Calculated properties

With r2SCAN meta-GGA, we obtain for Ag<sub>3</sub>P<sub>2</sub>O<sub>7</sub> in Imma a net magnetic moment of 0.0 μB per atom. With r2SCAN meta-GGA, we obtain for OsSi15B8P8 in C2 a net magnetic moment of 0.0 μB per atom. With r2SCAN meta-GGA, we obtain for GaSe<sub>2</sub> in Fdd2 a net magnetic moment of 0.0 μB per atom. Calculations on Bi<sub>16</sub>Al<sub>31</sub>CuP<sub>16</sub> in C2 with r2SCAN+rVV10 yield a net magnetic moment of 0.0 μB per atom. Calculations on olivine-type Mg<sub>2</sub>SiSe<sub>4</sub> with r2SCAN meta-GGA yield a net magnetic moment of 0.0 μB per atom. Calculations on Pt<sub>3</sub>Li<sub>3</sub>As<sub>2</sub> in Cmcm with r2SCAN meta-GGA yield a net magnetic moment of 0.0 μB per atom. Calculations on chalcopyrite SnBeAs<sub>2</sub> in I-42d with HSE06 hybrid DFT yield a net magnetic moment of 0.0 μB per atom. Calculations on Al<sub>7</sub>InAg<sub>8</sub>O<sub>16</sub> in P1 with r2SCANh yield a net magnetic moment of 0.0 μB per atom. Calculations on Ta<sub>2</sub>Ce<sub>3</sub>N<sub>6</sub> in I4/mmm with r2SCAN meta-GGA (remark: the magnetic order is undecided) yield a net magnetic moment of 0.3 μB per atom. Calculations on Ga<sub>8</sub>CuSc<sub>2</sub> in P4/mmm with BEEF-vdW yield a net magnetic moment of 0.0 μB per atom. With r2SCAN meta-GGA, we obtain for perovskite TaThN<sub>3</sub> a net magnetic moment of 0.0 μB per atom. With r2SCAN meta-GGA, we obtain for Bi15Zr16AsO56 in R-3m a net magnetic moment of 0.0 μB per atom. Calculations on ZnPtSb in F-43m with r2SCAN meta-GGA yield a net magnetic moment of 0.0 μB per atom. Calculations on cubic strontium ferrate(IV) with r2SCAN+rVV10 yield a net magnetic moment of 0.8 μB per atom. Experimentally, it has a saturation moment per atom of 0.7 μB (in a saturating field, 4 K, pulsed-field magnetization along [111]). Calculations on CaNi3Ga2 in P6/mmm with r2SCAN meta-GGA yield a net magnetic moment of 0.0 μB per atom. Calculations on V<sub>2</sub>TbK<sub>2</sub>RbO<sub>8</sub> in P-3m1 with r2SCAN meta-GGA (remark: 4f moments left out) yield a net magnetic moment of 0.0 μB per atom.